BaCaSn3 (Cmce): theory against experiment

Volume. Measurements give 32.46 Å³/atom (293 K, diffraction). Calculations give 33.2 Å³/atom with r2SCAN.